## GaPOS3 (space group P1, #1), uniaxial strain ∥ [001]: +2.4%
SevenNet-0 (machine-learned potential) results
volume per atom: 22.0 A^3/atom

## Sr2PtO4 (space group Imma, #74)
GGA-PBEsol results
remark: without LO-TO splitting
highest-frequency Γ mode without LO–TO splitting: 611 1/cm

## Al5PBi2Sb2 (space group R3m, #160), -0.8% equibiaxial strain in (0001)
r²SCAN results
volume per atom: 28.2 A^3/atom

## La2YFe3Si6 (space group C2/m, #12), shear strain of +1.12% between the [100] and [010] directions
r²SCAN results
density of states within about 0.4 eV of the Fermi energy: 0.703 states/eV per atom
strain energy per atom: 0.429 meV atom⁻¹
shear stress τ: 0.714 GPa

## NiTe (space group R-3m, #166)
HSEsol results
theoretical E_gap: 0.00 eV

## NaCuC2 (space group P4/mmm, #123), uniaxial strain ∥ [100]: +0.5%
GGA-PBEsol results
strain energy per atom: 0.049 meV atom⁻¹
axial stress under uniaxial loading (tensile positive): 0.185 GPa

## zinc-blende InN
GGA-PBEsol results
isotropic shear modulus μ (Hill approximation): 52.83 GPa
isotropic Young's modulus in the Voigt–Reuss–Hill (VRH) scheme: 140.2 GPa
elastic stiffness coefficient c11: 172.4 GPa
elastic stiffness coefficient c12: 116.2 GPa
elastic stiffness coefficient c44: 80.57 GPa
polycrystalline Poisson's ratio ν (Hill average): 0.327

## SiO2 (space group Ibam, #72), uniaxial strain ∥ [100]: -3.6%
Tersoff (force field) results
volume per atom: 14.0 A^3/atom
measured: unstrained SiO2 (P3221): volume 13.03 Å³/atom (diffraction)

## Ag2AsPN4 (space group I-4, #82)
GGA-PBEsol results
static dielectric constant ε_0: 12.4

## Zr3S5Te (space group P3m1, #156), at a pressure of 3 GPa
rVV10 results
volume per atom: 22.7 A^3/atom

## SnHg4Se4Te (space group R3m)
N12 results
remark: doubtful
density of states within about 0.2 eV of the Fermi energy: 0.279 states/eV per atom

## SrZn2Ge2 (space group C2/m)
SCAN results
theoretical E_gap: 0.00 eV
measured: SrZn2Ge2 (I4/mmm): band gap 0 eV (metallic, no gap)

## MgAl2O4 spinel, uniaxial strain ∥ [110]: +0.8%
r²SCAN results
lowest optical phonon frequency at Γ (imaginary shown as negative): 268.2 1/cm
Tr(κ_L)/3 at 300 K: 36.56 W/(m K)
average lattice thermal conductivity of the isotopically pure crystal at 300 K: 37.02 W/(m K)
measured: unstrained MgAl2O4 (spinel, Fd-3m): thermal conductivity 14.6 W/(m K) (300 K)

## Ti3Fe2Zn (space group P4/mmm, #123), at a pressure of 7.5 GPa
SevenNet-l3i5 (machine-learned potential) results
remark: without LO-TO splitting
highest-frequency Γ mode without LO–TO splitting: 314 1/cm

## Nb2CN (space group Cmc21)
r²SCAN results
length of lattice vector a: 5.723 Å
cell length b: 6.003 Å
lattice constant c: 5.206 Å
D_calc: 7.866 g/cm3
average distance from each atom to its closest neighbor: 2.238 Å

## Sr2AuBi (space group Fm-3m, #225)
r²SCAN results
volume per atom: 31.6 A^3/atom

## antiperovskite Gd3AlC, -3.6% equibiaxial strain in (001)
HSE06 results
lowest optical phonon frequency at Γ (imaginary shown as negative): -222.3 1/cm

## In2HfBr6 (space group C2/m, #12)
GGA-PBEsol results
remark: doubtful
effective mass of electrons: 1.27 mₑ

## CsHF (space group C2/m, #12), uniaxial strain ∥ [100]: -0.75%
GGA-PBEsol results
strain energy per atom: 0.161 meV atom⁻¹
axial stress under uniaxial loading (tensile positive): -0.293 GPa

## Ca2ScAg3 (space group P4/mmm, #123)
GGA-PBEsol results
volume per atom: 22.4 A^3/atom

## CaPd2Pt2Ag (space group Imm2)
GGA-PBEsol results
D_calc: 12.02 g/cm3
average distance from each atom to its closest neighbor: 2.782 Å
length of lattice vector a: 5.268 Å
cell length b: 5.275 Å
lattice constant c: 7.469 Å
mean distance between the calcium site and the 16 closest atoms: 3.127 Å

## NiCN2 (space group R-3m), -3% biaxial strain in the (0001) plane
GW (G₀W₀@r²SCAN) results
theoretical E_gap: 2.64 eV

## Ti2CO (space group P-3m1, #164), using the Ti2CN cell parameters
SCAN+rVV10 results
density of states within about 0.4 eV of the Fermi energy: 0.469 states/eV per atom

## Pt5NiSi3 (space group Amm2, #38)
GGA-PBEsol results
θ_D from the mean sound velocity: 276.8 K

## Sr3ZnO4 (space group Cmmm)
r²SCAN0 results
theoretical minimum vertical band gap: 4.553 eV

## ordered CdS0.25Se0.5Te0.25 (space group P-4m2, #115), at a pressure of 2 GPa
HSE06 results
theoretical minimum vertical band gap: 1.437 eV

## V2CSn MAX phase
HSE06 results
E_f: -0.43 eV per atom

## Mg2SnHg3Se3Te3 (space group Cm)
WC results
remark: doubtful: it includes the strain energy of another functional's geometry
E_f: -0.46 eV per atom

## TiAu3 (space group Pm-3m)
MACE-MPA-0 (machine-learned potential) results
volume per atom: 17.8 A^3/atom

## RhAg2Ga (space group P4/mmm, #123)
PET-MAD-S 1.6 (machine-learned potential) results
volume per atom: 15.5 A^3/atom

## Cu2PtAl3 (space group Cmmm)
r²SCAN results
density of states within about 0.2 eV of the Fermi energy: 0.248 states/eV per atom

## tetragonal Mo2N
GGA-PBEsol results
lowest optical phonon frequency at Γ (imaginary shown as negative): -51.84 1/cm